Q: What does SCAN give for Sc$_2$Hf$_2$O$_7$ (space group C2/m)?
A: The average electron effective mass is 0.59 mₑ.

Task: estimate the B3LYP+SOC result for Na$_2$BaSnCl$_6$ (space group R3) (keeping the Na$_2$SrSnCl$_6$ lattice).
Answer: theoretical E$_g$ 5.11 eV

Q: What does HSE06 give for Sr$_2$SnO$_2$SeS (space group Cm) (+1% (100) biaxial strain, out-of-plane dimension fixed)?
A: The theoretical E$_g$ (direct) is 3.001 eV.

Task: estimate the PBEsol+D3(BJ) result for Si$_5$C$_3$ (space group I$\bar{4}$2m) (remark: doubtful: the gap is so narrow that the bands may be crossed or inverted).
Answer: theoretical E$_g$ (direct) 0.117 eV

Task: estimate the BEEF-vdW result for WTa$_2$VC$_3$ (space group R3m).
Answer: E$_f$ -0.41 eV per atom

Task: estimate the PET-MAD-S 1.6+D3(BJ) (machine-learned potential) result for InGaBr$_6$ (space group C2).
Answer: K$_0$ 17 GPa

Q: What does PBEsol give for NaAuBaSe$_2$ (space group P2/c) (remark: without LO-TO splitting)?
A: The highest-frequency Γ mode without LO–TO splitting is 238 cm^-1.

Task: estimate the r2SCAN+rVV10 result for ZrAu (space group Cmcm).
Answer: N(E) within ~0.2 eV of E$_F$ 1.048 states/eV per atom and mean carrier speed at the Fermi energy 2.585 10⁵ m/s

Q: What does HSE06 give for Ag$_2$ZnSiS$_2$Te$_2$ (space group C2)?
A: The ⟨d⟩ from the Ag site to its 4 NNs is 2.691 Å.

Task: estimate the PBEsol result for BaMg$_2$AgAl (space group I4mm).
Answer: E$_f$ -0.16 eV per atom

Task: estimate the r2SCAN+rVV10 result for TaVGe (space group P$\bar{6}$2m).
Answer: E$_f$ -0.45 eV per atom

Q: What does AM05 give for Ba$_2$CaAu (space group P4/mmm) (keeping the Ba$_2$SrAu lattice)?
A: The N(E) within ~0.2 eV of E$_F$ is 1.110 states/eV per atom and the mean carrier speed at the Fermi energy is 3.114 10⁵ m/s.

Task: estimate the r2SCAN result for GaBP$_2$ (space group P$\bar{4}$m2) (remark: without LO-TO splitting).
Answer: highest-frequency Γ mode without LO–TO splitting 683 cm^-1

Q: What does SevenNet-0+D3(BJ) (machine-learned potential) give for SrTlO$_6$I (space group P312)?
A: The Hill-averaged shear modulus G$_H$ is 32.50 GPa, the E$_{Hill}$ is 85.86 GPa, the c$_{11}$ is 164.1 GPa, the c$_{12}$ is 98.19 GPa, the c$_{13}$ is 48.04 GPa and the c$_{33}$ is 80.40 GPa.

Q: What does TM give for ZrPd$_2$Cd (space group Fm$\bar{3}$m)?
A: The E$_f$ is -0.58 eV per atom.

Task: estimate the PBEsol result for BeZnS2 (space group P-4m2) (-1.5% biaxial strain in the (001) plane).
Answer: lowest Γ-point phonon frequency excluding acoustic modes (imaginary reported as negative) 142.8 cm^-1

Task: estimate the B1WC result for AgIn$_2$AsS$_2$ (space group I$\bar{4}$m2) (under 1 GPa).
Answer: theoretical E$_g$ 0.80 eV

Task: estimate the r2SCAN+D3(BJ)-ATM result for CuHg$_2$AlSe$_4$ (space group I$\bar{4}$).
Answer: cell volume per atom 24.9 Å^3/atom

Q: What does LDA give for 1T-TiS2 (space group P-3m1)?
A: The theoretical E$_g$ is 0.00 eV.
As measured, it has an optical gap of 0.7 eV (C6 (CdI2 type), 298 K, near-stoichiometric, slightly Ti-rich).

Q: What does LDA give for Pt$_2$CdB (space group P$\bar{3}$m1)?
A: The E$_f$ is -0.22 eV per atom.

Q: What does HSE06 give for HfCo2Au (space group P4/mmm)?
A: The net spin moment is 0.43 Bohr magnetons per atom.

Task: estimate the CHGNet 0.3.0 (machine-learned potential) result for WNi$_4$ (space group I4/m) (-2% uniaxial deformation along [100]).
Answer: cell volume per atom 11.6 Å^3/atom
As measured, unstrained WNi4 (I4/m) has a volume of 11.67 Å³/atom (diffraction).

Q: What does r2SCAN give for Na$_2$CaPbBr$_6$ (space group R3)?
A: The E$_f$ is -1.83 eV per atom.

Q: What does r2SCAN give for MgCu$_2$SnTe$_4$ (space group I$\bar{4}$2m)?
A: The cell volume per atom is 30.0 Å^3/atom.

Task: estimate the HSE06 result for IrAgIn$_2$ (space group Pmmm) (keeping the IrRhIn$_2$ lattice).
Answer: N(E) within ~0.2 eV of E$_F$ 0.261 states/eV per atom and mean carrier speed at the Fermi energy 8.679 10⁵ m/s

Task: estimate the HISS result for Au$_2$InAlS$_2$Se$_2$ (space group P1).
Answer: cell volume per atom 24.4 Å^3/atom

Task: estimate the r2SCAN result for In$_2$Al$_3$As$_3$P$_2$ (space group Imm2) (under 2 GPa).
Answer: longest P–neighbour distance in the first coordination sphere 2.518 Å and relative volume variation -2.552 %

Task: estimate the BEEF-vdW result for TaNbCS$_2$ (space group C2/m).
Answer: E$_f$ -0.97 eV per atom

Task: estimate the PBEsol result for Ga$_4$NAs$_2$P (space group P3m1).
Answer: lowest Γ-point phonon frequency excluding acoustic modes (imaginary reported as negative) 46.95 cm^-1

Q: What does v2-sregTM give for EuIrCuZn (space group R3m)?
A: The net spin moment is 1.73 Bohr magnetons per atom.

Q: What does PBEsol give for BaSrCu$_2$Si$_2$ (space group P$\bar{3}$m1)?
A: The resistivity ρ at 300 K is 27.0 uOhm cm.

Q: What does LAK give for L12 Ag$_3$In?
A: The N(E) within ~0.2 eV of E$_F$ is 0.315 states/eV per atom and the mean carrier speed at the Fermi energy is 12.25 10⁵ m/s.